Q: What does LDA give for rhombohedral AlBNP (R3m)?
A: The volume is 11.2 Å³ per atom.

Q: What does r2SCAN give for GeHfO3 (Amm2)?
A: The volume is 13.7 Å³ per atom.

Task: estimate the GFN1-xTB (tight binding) result for trigonal As2Ga2InP (P3m1) ([11-20] axis strained uniaxially by +1%).
Answer: volume 24.1 Å³ per atom

Task: estimate the PBE+D3(BJ) result for rhombohedral STaTe (R3m).
Answer: volume 21.9 Å³ per atom

Q: What does PBEsol give for BaSrPb2O6 (P4/mmm)?
A: The volume is 15.8 Å³ per atom.

Q: What does GFN1-xTB (tight binding) give for monoclinic ordered Si0.5Ge0.5 (Cm) (-0.8% isotropic strain within the (001) plane)?
A: The volume is 22.9 Å³ per atom.

As measured, unstrained LaN (Fm-3m) has a volume of 18.50 Å³/atom (diffraction).
Task: estimate the MACE-MPA-0 (machine-learned potential) result for rock-salt LaN (Fm-3m) ([001] axis strained uniaxially by +2.4%).
Answer: volume 18.8 Å³ per atom

Q: What does PBE+D3(BJ) give for trigonal MoS3SeW (P3m1) (-0.75% isotropic strain within the (0001) plane)?
A: The volume is 17.7 Å³ per atom.

Q: What does MACE-MPA-0 (machine-learned potential) give for tetragonal IrO6Sr2Ti (P4/mmm)?
A: The volume is 12.5 Å³ per atom.

Q: What does PBE give for rhombohedral Li2O6SbTa (R-3)?
A: The volume is 10.8 Å³ per atom.

Task: estimate the PBE result for monoclinic GeHfN4Si (Cm) (-1.2% isotropic strain within the (001) plane).
Answer: volume 11.2 Å³ per atom

Task: estimate the optB88-vdW result for WTcO6 (P4/mmm).
Answer: volume 13.7 Å³ per atom

Q: What does PBE+U give for monoclinic Cr3Li4O8Ti (C2/m)?
A: The volume is 9.2 Å³ per atom.

Q: What does PET-OMAD-S (machine-learned potential) give for tetragonal Br3Cl3Cs2Ge2 (P-4m2)?
A: The volume is 30.6 Å³ per atom.

Q: What does GFN1-xTB (tight binding) give for monoclinic ordered Sn0.2Ge0.4Si0.4 (Cm) (+1.5% isotropic strain within the (001) plane)?
A: The volume is 25.0 Å³ per atom.

Q: What does LDA give for orthorhombic ordered Ga0.5Al0.5As (Pmn21)?
A: The volume is 22.3 Å³ per atom.

Q: What does PET-OMat-S (machine-learned potential) give for hexagonal Al3C5Zr3 (P63/mmc) (at a pressure of 3 GPa)?
A: The volume is 12.1 Å³ per atom.

Q: What does MEAM (force field) give for L11 CuPt (R-3m) (at a pressure of 3 GPa)?
A: The volume is 13.6 Å³ per atom.

Q: What does PET-OMAD-S+D3(BJ) (machine-learned potential) give for trigonal ordered In0.75Ga0.25Se (P3m1) (+2% isotropic strain within the (0001) plane)?
A: The volume is 27.0 Å³ per atom.

Experimentally, RuZr (Pm-3m) at ambient pressure has a volume of 17.21 Å³/atom (diffraction).
Q: What does r2SCAN give for CsCl-type RuZr (at a pressure of 8 GPa)?
A: The volume is 16.7 Å³ per atom.

Q: What does r²SCAN+D3(BJ) give for rhombohedral ordered Mg0.5Cd0.5S (R-3m) (at a pressure of 12 GPa)?
A: The volume is 16.7 Å³ per atom.

Task: estimate the SevenNet-l3i5+D3(BJ) (machine-learned potential) result for hexagonal ordered InSe0.5S0.5 (P-6m2).
Answer: volume 28.3 Å³ per atom

Measurements on unstrained O2Zr (P21/c) find a volume of 11.72 Å³/atom (diffraction).
Task: estimate the MACE-MPA-0 (machine-learned potential) result for anatase-type O2Zr ([001] axis strained uniaxially by -1.5%).
Answer: volume 14.9 Å³ per atom

Q: What does MACE-MPA-0 (machine-learned potential) give for orthorhombic Mo2NbTaW2 (Amm2)?
A: The volume is 16.6 Å³ per atom.

Task: estimate the PBE+U result for mariinskite (BeCr2O4).
Answer: volume 9.5 Å³ per atom

Task: estimate the r²SCAN+rVV10 result for orthorhombic HfSi2W (Pmmm) (at a pressure of 3 GPa).
Answer: volume 15.3 Å³ per atom

In experiments on Se (P3121), the volume is 26.10 Å³/atom (diffraction).
Task: estimate the PBE+D3 result for trigonal Se (P3121).
Answer: volume 25.7 Å³ per atom

Task: estimate the MACE-MPA-0 (machine-learned potential) result for Cd2SnMgO4 (P4mm).
Answer: volume 14.7 Å³ per atom

Task: estimate the vdW-DF-C09 result for PdAuBi8 (C222).
Answer: volume 28.6 Å³ per atom

Task: estimate the PBE+D3(BJ) result for trigonal NbSe2Te2W (P3m1).
Answer: volume 22.7 Å³ per atom

Task: estimate the PBE result for cubic perovskite BaMoO3 (Pm-3m) (at 2 GPa).
Answer: volume 13.3 Å³ per atom

Task: estimate the PBEsol result for monoclinic ordered Sn0.3125Ge0.6875 (Pm).
Answer: volume 26.4 Å³ per atom